## NiCu2 [P-3m1], +1.5% uniaxial strain along [11-20]
hybrid DFT (HSE06) results
remark: without LO-TO splitting
highest-frequency Γ mode without LO–TO splitting: 248 cm⁻¹

## trigonal Hf<sub>2</sub>Ti<sub>2</sub>O [P-3m1, No. 164]
HISS results
remark: without LO-TO splitting
highest-frequency Γ mode without LO–TO splitting: 471 cm⁻¹

## trigonal BaMnWO<sub>6</sub> [P312, No. 149], -2% uniaxial strain along [11-20]
CHGNet 0.3.0 (machine-learned potential) results
remark: without LO-TO splitting
highest-frequency Γ mode without LO–TO splitting: 694 cm⁻¹

## tetragonal AgAl<sub>3</sub>P<sub>2</sub>Te<sub>2</sub> [P-4m2, No. 115]
DFT (r2SCAN) results
remark: without LO-TO splitting
highest-frequency Γ mode without LO–TO splitting: 422 cm⁻¹

## Co2GaAl [Fm-3m]
DFT (LDA) results
remark: without LO-TO splitting
highest-frequency Γ mode without LO–TO splitting: 348 cm⁻¹

## RbBe2F5 [C2]
DFT (r2SCAN) results
remark: without LO-TO splitting
highest-frequency Γ mode without LO–TO splitting: 970 cm⁻¹

## rhombohedral PdAu<sub>2</sub>Zn<sub>2</sub> [R-3m, No. 166], at 4.5 GPa
DFT (r2SCAN) results
remark: without LO-TO splitting
highest-frequency Γ mode without LO–TO splitting: 190 cm⁻¹

## trigonal LiCaZnF<sub>6</sub> [P312, No. 149]
DFT (r2SCAN) results
remark: without LO-TO splitting
highest-frequency Γ mode without LO–TO splitting: 468 cm⁻¹

## CdO [Fm-3m], +0.8% biaxial strain in the (001) plane
hybrid DFT (HSE06) results
remark: without LO-TO splitting
highest-frequency Γ mode without LO–TO splitting: 273 cm⁻¹
lab value: unstrained CdO (rocksalt, Fm-3m): highest zone-centre phonon = 262 cm⁻¹ (infrared measurements)

## rhombohedral perovskite LaAlO<sub>3</sub>, +0.75% shear strain between [1-100] and [11-20]
DFT (r2SCAN) results
remark: without LO-TO splitting
highest-frequency Γ mode without LO–TO splitting: 767 cm⁻¹

## tetragonal MoCu<sub>4</sub>Al<sub>3</sub> [P4/mmm, No. 123], on the lattice of MoRu4Al3
hybrid DFT (HSE06) results
remark: without LO-TO splitting
highest-frequency Γ mode without LO–TO splitting: 321 cm⁻¹

## tetragonal TiV<sub>5</sub>Sn<sub>2</sub> [P-4m2, No. 115]
DFT (PBEsol) results
remark: without LO-TO splitting
highest-frequency Γ mode without LO–TO splitting: 275 cm⁻¹

## hexagonal V<sub>2</sub>NP [P6<sub>3</sub>/mmc, No. 194]
PET-OMAD-S (machine-learned potential) results
remark: without LO-TO splitting
highest-frequency Γ mode without LO–TO splitting: 595 cm⁻¹

## Ga2AlN2As [P3m1], at 2 GPa
DFT (PBEsol) results
remark: without LO-TO splitting
highest-frequency Γ mode without LO–TO splitting: 690 cm⁻¹

## Zn5S2Te3 [Imm2]
DFT (PBEsol) results
remark: without LO-TO splitting
highest-frequency Γ mode without LO–TO splitting: 300 cm⁻¹

## orthorhombic Mn<sub>5</sub>Cu [Cmmm, No. 65]
SevenNet-0 (machine-learned potential) results
remark: doubtful: it relaxed to a cell whose proportions differ from the given one's by over 8%; without LO-TO splitting
highest-frequency Γ mode without LO–TO splitting: 300 cm⁻¹